Calculated properties

1. Ta2AgNaO6 (No. 12), (10-1) facet: DFT (r2SCAN) surface energy 0.8 J/m²
2. Ta3Ti5N8 (No. 229), V_N (q = 0) defect, μ_N at the N-rich limit: DFT (r2SCAN) formation energy 0.5 eV
3. WTi4Sc3N8 (No. 12): DFT (r2SCAN) volume 10 Å³ per atom
4. GaVO4 (P-1): hybrid DFT (HSE06) computed least direct gap 4.78 eV
5. krautite (MnHAsO4·H2O): r2SCAN+U+rVV10 exfoliation energy 34.8 meV/Å²
6. ZrMgHo2O6 (No. 14): hybrid DFT (HSE06) formation energy -3.5 eV per atom
7. ZnHf2Sb3 (No. 115): DFT (r2SCAN) formation energy -0.5 eV per atom
8. TiIn2O5 (No. 62): hybrid DFT (HSE06) computed least direct gap 3.71 eV, computed band gap with spin-orbit coupling 3.69 eV
9. BiIn2Ni3 (No. 191): DFT (r2SCAN) formation energy -0.1 eV per atom
10. Pt5Cd3 (Cmmm), interstitial B: DFT (r2SCAN) binding energy of one added B atom 1.28 eV, volume that one added B atom takes up 10.2 Å³, change of the cell's net moment with one B atom added 0.00 μB
11. Fe6Ga2N (Fm-3m), (211) surface: DFT (r2SCAN) surface energy 1.8 J/m²
12. SrCa3Ga4Al2O12(O2) (Cm): hybrid DFT (HSE06) volume 16 Å³ per atom
13. CdLi2SiSe4 (No. 31): hybrid DFT (HSE06) computed band gap 3.0 eV
14. ScAlB2O6 (No. 13), V_O (q = 0) defect, μ_O at the O-rich limit: DFT (r2SCAN) formation energy 7.2 eV
15. RhNi7As7Se8S (No. 1): DFT (r2SCAN) shear modulus 60 GPa, Young's modulus 148 GPa
16. calcium bromapatite (Ca5P3O12Br), start: r²SCAN: G₀W₀@r2SCAN least direct gap by G0W0 from r2SCAN 7.71 eV, excess of the least direct gap over the band gap by G0W0 from r2SCAN 0.00 eV
17. Ba2Ge2BN (No. 11): r2SCAN+rVV10 elongation of the equilibrium shape 1.36, flatness of the equilibrium shape 4.19, share of the equilibrium shape on its main form of face 72 %, mean surface energy of the equilibrium shape 0.40 J/m², formation energy of a 5 nm particle -0.829 eV per atom, sphericity of the equilibrium shape 0.61
18. KAc3GeTe3 (R3m): r2SCAN+rVV10 formation energy -1.6 eV per atom
19. Sb2Si2O7 (No. 12), (001) facet: DFT (r2SCAN) (remark: may be polar) surface energy 2.2 J/m²
20. H2SiCO (No. 24): r2SCAN+rVV10 volume 10 Å³ per atom
21. Heusler TmAu2In (Fm-3m): DFT (r2SCAN) (remark: 4f moments left out) magnetic moment 0.0 μB per atom
22. KGdC2O6 (No. 26): PBEsol ΔSCF, scaled to measurement estimated energy of Ce³⁺'s lowest 4f-5d absorption 3.59 eV
23. Rh3Al5O12 (No. 146): DFT (r2SCAN) bulk modulus 249 GPa
24. Hf2ON2 (No. 1), (111) facet: r2SCAN+rVV10 surface energy 1.8 J/m²